Within G0W0 from r²SCAN+U, Ni3TeO6 (R3) (on the r2SCAN+U structure) is found to have a calculated Eg^dir of 3.54 eV. Measurements on it find a band gap of 2.6 eV (single crystal, optical transmittance). Co3Al2Si3O12 (Ia-3d) was studied in HSE06, where its calculated Eg^dir equals 5.04 eV. Fe₂BP₃O₁₂ (P6₃/m) (structure optimized with r2SCAN+U) was studied in HSE06, where its calculated Eg^dir equals 4.15 eV. Within r²SCAN0, chalcopyrite TlCuSe₂ is found to have a calculated Eg^dir of 0.65 eV. β-ruthenium tetraphosphide (P-1) (structure from r2SCAN relaxation) was studied in evGW0, where its calculated Eg^dir equals 1.84 eV. Measurements on it find a band gap of 0.64 eV (h, triclinic, powder, 400 to 550 K, thermal gap, twice the resistivity activation energy, resistivity vs temperature). Within B3LYP, sodium telluride (Fm-3m) (structure relaxed with r2SCAN+rVV10) is found to have a calculated Eg^dir of 3.37 eV. SrCd2Sb2 (P-3m1) (on the r2SCAN+rVV10 structure) was studied in r²SCANh, where its calculated Eg^dir equals 0.82 eV. tetragonal TlInSe2 (I4/mcm) was studied in r²SCAN, corrected for spin-orbit coupling, where its calculated Eg^dir equals 0.82 eV. When it is measured, the smallest direct gap is 1.36 eV (TlSe type, single crystal, forbidden direct transition fit, optical absorption). Within RPBE, α-potassium nitrate (Pnma) is found to have a calculated Eg^dir of 3.09 eV. strontium hafnate (Pnma) (structure from r2SCAN relaxation) was studied in an optimally tuned hybrid with spin-orbit coupling, where its calculated Eg^dir equals 6.59 eV. Experimentally, SrHfO3 (Pnma) has a band gap of 6.1 eV (film, spectroscopic ellipsometry). Within B3LYP, defect chalcopyrite HgIn2Te4 (I-4) (on the r2SCAN+rVV10 structure) is found to have a calculated Eg^dir of 1.55 eV. Measurements on HgIn2Te4 (I-4) find a band gap of 0.86 eV (defect chalcopyrite, 298 K, structure assignment uncertain). Within r²SCANh, orthorhombic gadolinium orthoferrite is found to have a calculated Eg^dir of 3.08 eV. Experimentally, GdFeO3 (Pnma) has a band gap of 2.21 eV (powder, UV-vis absorption).